DFT results

hybrid DFT (HSE06) run on BaAg2Se2 in #164 finished: theoretical least direct gap = 1.61 eV, theoretical band gap with spin-orbit coupling = 1.49 eV
hybrid DFT (HSE06) run on Li2AgAsS4 in #121 finished: theoretical least direct gap = 2.96 eV
hybrid DFT (HSE06) run on ordered K0.8Na0.2Cl in #166 finished: theoretical least direct gap = 6.52 eV
r2SCAN+U run on Li2MnF5 in #15 finished: theoretical least direct gap = 2.36 eV
hybrid DFT (HSE06) run on BaGdCl5 in #15 finished: theoretical least direct gap = 5.23 eV
HSE06+D3 run on ScInS3 in Cmc21 finished: theoretical least direct gap = 2.75 eV, density = 3.80 g/cm³, energy above competing phases = 50 meV/atom
hybrid DFT (HSE06) run on Zn3BeSe4 in #121 finished: theoretical least direct gap = 3.04 eV
hybrid DFT (HSE06) run on Mg3Te2S in #156 finished: theoretical least direct gap = 2.56 eV
hybrid DFT (HSE06) run on As16S17 in P1 finished: theoretical least direct gap = 2.71 eV
hybrid DFT (HSE06) run on Ba3P4 in #43 finished: theoretical least direct gap = 1.11 eV
rev-vdW-DF2 run on Cl in #64 finished: theoretical least direct gap = 2.12 eV
hybrid DFT (HSE06) run on Li2SnS3 in #15 finished: theoretical least direct gap = 2.37 eV, theoretical band gap with spin-orbit coupling = 2.32 eV; vs measured: band gap = 2.38 eV
hybrid DFT (HSE06) run on RbYMnWO6 in #4 finished: theoretical least direct gap = 3.40 eV, theoretical band gap with spin-orbit coupling = 3.18 eV
hybrid DFT (HSE06) run on Ca5B4TeO14 in #128 finished: theoretical least direct gap = 4.91 eV
hybrid DFT (HSE06) run on TlGe3SbTe5 in R3m finished: theoretical least direct gap = 0.74 eV
r2SCAN+U run on ScWO4 in #13 finished: theoretical least direct gap = 1.62 eV
hybrid DFT (HSE06) run on Sn4TeSe3 in Pm finished: theoretical least direct gap = 1.20 eV, theoretical band gap with spin-orbit coupling = 0.76 eV
hybrid DFT (HSE06) run on GeI3 in Pnma finished: theoretical least direct gap = 2.75 eV
hybrid DFT (HSE06) run on arsenopyrite (FeAsS) finished: theoretical least direct gap = 1.65 eV, theoretical band gap with spin-orbit coupling = 1.27 eV; vs measured: band gap = 0.78 eV
hybrid DFT (HSE06) run on AgAl3As2Se2 in P-4m2 finished: theoretical least direct gap = 2.07 eV, theoretical band gap with spin-orbit coupling = 2.00 eV
hybrid DFT (HSE06) run on C12TeF10 in #4 finished: theoretical least direct gap = 3.67 eV
hybrid DFT (HSE06) run on RbK2Ag3Sb2 in R-3m finished: theoretical least direct gap = 1.64 eV, theoretical band gap with spin-orbit coupling = 1.50 eV
hybrid DFT (HSE06) run on RbSrBO3 in #194 finished: theoretical least direct gap = 4.84 eV, theoretical band gap with spin-orbit coupling = 4.84 eV
r2SCAN+rVV10 run on NdGa3(BO3)4 in #146 (remark: 4f levels left out) finished: theoretical least direct gap = 5.70 eV
hybrid DFT (HSE06) run on wolframite NiWO4 finished: theoretical least direct gap = 4.20 eV, density = 7.94 g/cm³, energy above competing phases = -46 meV/atom; vs measured: NiWO4 (P2/c): smallest direct gap = 3.0 eV (nanostructure, UV-Vis-NIR absorbance)
HSE06+D3 run on POBr2F in #14 finished: theoretical least direct gap = 5.65 eV, density = 3.14 g/cm³, energy above competing phases = 21 meV/atom
hybrid DFT (HSE06) run on CuSbS in #62 finished: theoretical least direct gap = 0.65 eV, theoretical band gap with spin-orbit coupling = 0.53 eV
DFT (r2SCAN) run on RuAsTe in #14 finished: theoretical least direct gap = 1.37 eV
hybrid DFT (HSE06) run on Sr3OTe2 in C2/c finished: theoretical least direct gap = 3.30 eV
hybrid DFT (HSE06) run on SrSeO4 in #88 finished: theoretical least direct gap = 5.95 eV
hybrid DFT (HSE06) run on Zn2PI in I-42d finished: theoretical least direct gap = 2.85 eV
hybrid DFT (HSE06) run on Sr3In(BO3)3 in #148 finished: theoretical least direct gap = 5.77 eV, theoretical band gap with spin-orbit coupling = 5.63 eV